DFT results

Within HSEsol, CdGe2O5(010) surface [P-1] (film thickness 9.9 Å) is found to have a valence band maximum below the vacuum level of 7.9 eV.
A two-dimensional structure of SnGeSe2 [P21/m] (2L) was studied in HSE06, where its valence band maximum below the vacuum level equals 4.9 eV.
Ge5S2SeTe2(010) surface [Cm] (film thickness 5.9 Å) was studied in PBEsol, where its valence band maximum below the vacuum level equals 4.8 eV.
RbNaTeBr6(11-20) surface [P312] (film thickness 14.7 Å) was studied in PBEsol, where its valence band maximum below the vacuum level equals 6.1 eV.
NaMg2AlS4(100) surface [I-42m] (film thickness 15.0 Å) was studied in HISS, where its valence band maximum below the vacuum level equals 7.1 eV.
Within r2SCAN, the (11-20) surface of MgCd3STe3 [P3m1] (8.9 Å film) is found to have a valence band maximum below the vacuum level of 5.7 eV.
CsNa2H2F(010) surface [Immm] (film thickness 11.5 Å) was studied in MS1, where its valence band maximum below the vacuum level equals 4.2 eV.
The (010) surface of ScPb2BiO6 [P21/c] (8.8 Å film) was studied in r2SCAN, where its valence band maximum below the vacuum level equals 6.0 eV.
The (11-20) surface of alpha-Fe2O3 [R-3c] (4.7 Å film) was studied in HSEsol, where its valence band maximum below the vacuum level equals 6.3 eV. Experiment gives Fe2O3 (hematite (alpha, corundum type), R-3c) an ionisation energy of 6.6 eV (film, photoelectron spectroscopy).
Within PBEsol, CsAc2F7(100) surface [Cmmm] (film thickness 11.6 Å) is found to have a valence band maximum below the vacuum level of 7.4 eV.
A sheet of HgGaTeI was studied in PBEsol (remark: doubtful), where its valence band maximum below the vacuum level equals 5.6 eV.
Within LAK, a two-dimensional structure of Sb2Te3 is found to have a valence band maximum below the vacuum level of 5.1 eV.
Within r2SCAN, Pb2CdSeTe2(110) surface [C2/m] (film thickness 12.5 Å) is found to have a valence band maximum below the vacuum level of 5.0 eV.
Ga2GeO5(010) surface [Cmcm] (film thickness 9.8 Å) was studied in r2SCAN, where its valence band maximum below the vacuum level equals 8.1 eV.
Within HSEsol, CaMnF6(100) surface [C2/m] (film thickness 11.7 Å) is found to have a valence band maximum below the vacuum level of 10.6 eV.
Tl2MnSnCl6(10-10) surface [R-3] (film thickness 8.6 Å) was studied in HSE06 (remark: not the ground state), where its valence band maximum below the vacuum level equals 6.6 eV.
Within r2SCAN, Fr5HF4(001) surface [I4/m] (film thickness 9.2 Å) is found to have a valence band maximum below the vacuum level of 3.3 eV.
SrCrO4(001) surface [I41/a] (film thickness 9.2 Å) was studied in r2SCAN+rVV10, where its valence band maximum below the vacuum level equals 7.3 eV.
A two-dimensional structure of Bi5SbS4Te5 [Cm] (2L) was studied in r2SCAN (remark: doubtful), where its valence band maximum below the vacuum level equals 5.8 eV.
Within HISS, a two-dimensional structure of In7GaSe5S3 [Pm] (2L) (remark: doubtful) is found to have a valence band maximum below the vacuum level of 6.4 eV.
Within mBEEF, SrPtPdO6(11-20) surface [P312] (film thickness 5.2 Å) is found to have a valence band maximum below the vacuum level of 6.8 eV.
The (100) surface of MgGa2SiN4 [I-42m] (11.4 Å film) was studied in r2SCAN, where its valence band maximum below the vacuum level equals 6.1 eV.
Hg5S3Se2(100) surface [C2] (film thickness 4.7 Å) was studied in PBEsol, where its valence band maximum below the vacuum level equals 5.7 eV.
Within HSE06, the (100) surface of SnSi2Ge3 [C2/m] (17.2 Å film, hydrogen-capped) is found to have a valence band maximum below the vacuum level of 4.7 eV.